{"formula": "intermetallic MgTi2Rh3", "sg": "P4/mmm, tetragonal", "case": "neutral rhodium-on-titanium antisite, 24 atoms per supercell, pure elements as reference", "xc": "SG4", "defect formation energy [eV]": 1.47}
{"formula": "LaTeSe2O", "sg": "P4/nmm, tetragonal", "xc": "BEEF-vdW", "density of states within about 0.2 eV of the Fermi level [states/eV per atom]": 0.157}
{"formula": "intermetallic ScTiPd2", "sg": "P4/mmm, tetragonal", "case": "(110) surface plane, 4.5 Å thick film", "xc": "r2SCAN", "work function [eV]": 3.71}
{"formula": "intermetallic TaPt3Ni", "sg": "C2/c, monoclinic", "case": "(001) surface plane, 6.7 Å thick film", "xc": "r2SCAN", "surface energy [J/m²]": 2.11}
{"formula": "NbMo3S7Se", "sg": "Cm, monoclinic", "case": "neutral molybdenum vacancy (next to 5 S and 1 Se), 24 atoms per supercell, pure elements as reference", "xc": "r2SCAN+D3(BJ)", "remark": "doubtful: the cell, or its vacuum, may be too small for this result", "defect formation energy [eV]": 6.19}
{"formula": "Fr2NaTlCl6 (francium sodium thallium chloride)", "sg": "Fm-3m, cubic", "case": "mercury substitutional on sodium, 1/4 substitution", "xc": "PET-MAD-S 1.6+D3(BJ) (machine-learned potential)", "substitution energy [eV]": 3.43}
{"formula": "Hf2TaSi2 (hafnium tantalum silicide)", "sg": "P4/mbm, tetragonal", "case": "(100) surface plane, 10.2 Å thick film", "xc": "r2SCAN+rVV10", "density of states within about 0.2 eV of the Fermi level [states/eV per atom]": 0.661}
{"formula": "La3GeS2", "sg": "Immm", "xc": "LDA", "remark": "doubtful: it includes the strain energy of another functional's geometry", "energy of formation [eV per atom]": -1.82}
{"formula": "Sn3Ge4Si5", "sg": "Cm", "case": "neutral Sn vacancy (next to 2 Ge and 2 Si), 24-atom cell", "xc": "HSE06", "density of states within about 0.4 eV of the Fermi level [states/eV per atom]": 0.149}
{"formula": "MnFe2Pt4Ni4", "sg": "Immm", "xc": "r2SCAN", "density of states within about 0.4 eV of the Fermi level [states/eV per atom]": 0.743, "spin polarisation near the Fermi level [%]": -50.46, "largest spin moment on one atom [μB]": 3.940, "energy of mixing from Fe3Pt4Ni4 and Mn3Pt4Ni4 in the Immm structure [meV/atom]": -4.435}
{"formula": "InGa3Sb4", "sg": "P3m1", "case": "neutral Ga-on-In antisite, 32-atom cell", "xc": "r2SCAN", "mean outward shift of the defect site's first shell of neighbours [Å]": -0.118, "largest shift of a host atom [Å]": 0.145}
{"formula": "tetragonal CaTiO3", "sg": "I4/mcm", "xc": "HSE06", "volume [Å³ per atom]": 11.1, "observed": "volume = 11.76 Å³/atom (298 K, diffraction)"}
{"formula": "LiBa4Ta3O12 (lithium barium tantalum oxide)", "sg": "Im-3m, cubic", "case": "neutral lithium-on-tantalum antisite, supercell size: 40 atoms", "xc": "r2SCAN", "remark": "doubtful", "theoretical widest gap near the Fermi level [eV]": 2.221}
{"formula": "intermetallic Mg3Y4Ir", "sg": "P4/mmm, tetragonal", "case": "scandium substitutional on yttrium (14-fold site), 1/16 substitution", "xc": "HSE06", "density of states within about 0.4 eV of the Fermi level [states/eV per atom]": 0.606}
{"formula": "In4Al2NP5", "sg": "Pm, monoclinic", "case": "germanium substitutional on aluminum (site 2 of 2), 1/4 substitution", "xc": "r2SCAN", "lattice constant a [Å]": 6.877, "lattice constant b [Å]": 3.984, "lattice constant c [Å]": 9.723, "mean distance from the doped site to its 4 nearest neighbours [Å]": 2.406, "change in volume per atom [%]": 0.671}
{"formula": "KLaTi2O6 (potassium lanthanum titanium oxide)", "sg": "Imm2, orthorhombic", "case": "neutral lanthanum-on-potassium antisite, 40 atoms per supercell, pure elements as reference", "xc": "r2SCAN", "remark": "doubtful", "defect formation energy [eV]": -3.60}
{"formula": "AlGaS2Se", "sg": "Cc, monoclinic", "xc": "PBEsol", "energy of formation [eV per atom]": -0.81}
{"formula": "intermetallic Ru2CoNi2Al3", "sg": "R3m, rhombohedral", "case": "neutral nickel-on-cobalt antisite, 32 atoms per supercell, pure elements as reference", "xc": "MACE-MPA-0 (machine-learned potential)", "defect formation energy [eV]": -0.21}
{"formula": "SrAuP (strontium gold phosphide)", "sg": "I4_1md, tetragonal", "case": "(100) surface plane, 6.4 Å thick film", "xc": "HSE06", "theoretical band gap [eV]": 0.00}
{"formula": "HfZrSe4I4", "sg": "P1, triclinic", "xc": "HSE06+D3", "density [g/cm³]": 5.512, "mean distance to the nearest neighbour [Å]": 2.643, "lattice constant a [Å]": 7.283, "lattice constant b [Å]": 7.317, "mean distance from Zr to its 9 nearest neighbours [Å]": 2.928, "mean distance from Hf to its 9 nearest neighbours [Å]": 2.911}
{"formula": "intermetallic V2RhPt", "sg": "Cmmm, orthorhombic", "xc": "optPBE-vdW", "density of states within about 0.4 eV of the Fermi level [states/eV per atom]": 0.925}
{"formula": "intermetallic Nb8Ir", "sg": "Fmmm, orthorhombic", "case": "(001) surface plane, 13.7 Å thick film", "xc": "HSE06", "theoretical band gap [eV]": 0.00}
{"formula": "Hf2ZrTi5N8 (hafnium zirconium titanium nitride)", "sg": "R3m, rhombohedral", "case": "tungsten substitutional on titanium (site 5 of 5), with 20% tungsten", "xc": "PBEsol", "density of states within about 0.4 eV of the Fermi level [states/eV per atom]": 0.395}
{"formula": "PbZnTe2", "case": "neutral Te vacancy (next to 3 Pb) in a sheet, 36-atom cell", "xc": "HSE06", "remark": "doubtful", "ionization potential [eV]": 5.31}
{"formula": "K2SCl6", "sg": "C2/m, monoclinic", "case": "bismuth substitutional on sulfur, 1/4 substitution", "xc": "CAM-B3LYP", "theoretical gap between filled and empty levels [eV]": 3.409, "net spin moment of the cell [μB]": 1, "largest spin moment on one atom [μB]": 0.135}
{"formula": "intermetallic Y2Ni3Cu", "sg": "P6_3/mmc, hexagonal", "xc": "PBEsol", "lowest optical phonon at the zone centre (negative if imaginary) [cm⁻¹]": 77.54}
{"formula": "intermetallic Zr2In", "sg": "C2/m, monoclinic", "xc": "MACE-MPA-0 (machine-learned potential)", "energy of formation [eV per atom]": -0.23}
{"formula": "Cs2SnBr4I2", "sg": "I4/mmm, tetragonal", "case": "neutral tin vacancy, supercell size: 36 atoms", "xc": "HSE06", "theoretical widest gap near the Fermi level [eV]": 1.450, "theoretical gap between filled and empty levels [eV]": 1.450, "observed": "Cs2SnBr4I2 (alloy, Fm-3m): optical gap = 1.63 eV (film, UV-vis-NIR absorption edge)"}
{"formula": "In5Al2As4Sb3", "sg": "Cm, monoclinic", "case": "neutral aluminum vacancy (next to 3 As and 1 Sb), supercell size: 28 atoms", "xc": "LDA", "theoretical gap between filled and empty levels [eV]": 0.000}
{"formula": "ZrPt2Se4Te2", "sg": "Cm, monoclinic", "case": "atomically thin sheet, 1 monolayer", "xc": "optB88-vdW", "remark": "doubtful", "electron affinity [eV]": 4.76}
{"formula": "TiNi3Si8 (titanium nickel silicide)", "sg": "R-3m, rhombohedral", "case": "cobalt substitutional on nickel (site 2 of 2), 1/12 substitution", "xc": "MS0", "remark": "doubtful: it includes the strain energy of another functional's geometry", "substitution energy [eV]": -0.73}
{"formula": "Mg3BN3", "sg": "P4/mmm, tetragonal", "case": "copper substitutional on magnesium (5-fold site), 1/24 substitution", "xc": "r2SCAN", "lattice constant a [Å]": 3.081, "lattice constant c [Å]": 7.816, "mean distance from the doped site to its 5 nearest neighbours [Å]": 2.283, "change in volume per atom [%]": -0.624}